Computed values

We ran r²SCAN on monoclinic CsUO$_{3}$Cl [P2$_{1}$/m] and found that its atomic volume is 23.1 Å³/atom. Experiment gives it a volume of 22.59 Å³/atom (296 K, diffraction).
When Cs2KNiF6 [Fm-3m] is calculated with GGA-PBEsol (remark: doubtful), the atomic volume is 17.5 Å³/atom.
We ran GGA-PBEsol on trigonal tin nickel sulfide (SnNi$_{2}$S$_{3}$) [P$\bar{3}$m1] and found that its atomic volume is 16.4 Å³/atom.
We ran r²SCAN on Ba2SrSTeSe [Pm] and found that its atomic volume is 35.9 Å³/atom.
When tetragonal Al$_{2}$SiTe [I$\bar{4}$2d] is calculated with HSE, the atomic volume is 26.3 Å³/atom.
When orthorhombic indium iron iridium oxide (InFeIr$_{2}$O$_{7}$) [Imma] is calculated with GGA-PBEsol (remark: not the ground state), the atomic volume is 10.8 Å³/atom.
When orthorhombic titanium zirconium nickel silicide (Ti$_{2}$ZrNi$_{4}$Si$_{4}$) [Immm] is calculated with r2SCAN+rVV10, the atomic volume is 13.1 Å³/atom.
When orthorhombic CdHg$_{3}$S$_{2}$Te$_{2}$ [Amm2] is calculated with r2SCANh, the atomic volume is 30.2 Å³/atom.
When tetragonal barium tin sulfide (BaSnS$_{3}$) [P4mm] is calculated with GGA-PBEsol, the atomic volume is 26.9 Å³/atom.
We ran MACE-MPA-0 (machine-learned potential) on monoclinic indium iron tantalum oxide (InFeTa$_{2}$O$_{8}$) [Cm] and found that its atomic volume is 14.0 Å³/atom.
We ran PET-OMat-S (machine-learned potential) on tetragonal Fe-Pt-Ni compound FePt$_{2}$Ni [I$\bar{4}$m2] and found that its atomic volume is 13.2 Å³/atom.
We ran GGA-PBEsol on MgCd2S2Se [Imm2] and found that its atomic volume is 25.1 Å³/atom.
When orthorhombic Ba-Pt-Cu-Au compound BaPt$_{2}$Cu$_{2}$Au [Cccm] is calculated with GGA-PBEsol, the atomic volume is 18.3 Å³/atom.
When monoclinic GaAlBSb$_{3}$ [Cm] is calculated with GGA-PBEsol, the atomic volume is 24.8 Å³/atom.
When hexagonal ordered Hf$_{0.5}$Zr$_{0.5}$Re$_{2}$ [P6$_{3}$mc] is calculated with r²SCAN, the atomic volume is 17.2 Å³/atom.
When monoclinic Mg-Sc-Cu-Ni compound MgSc$_{5}$CuNi$_{5}$ [Cm] is calculated with PET-OMat-S (machine-learned potential), the atomic volume is 15.8 Å³/atom.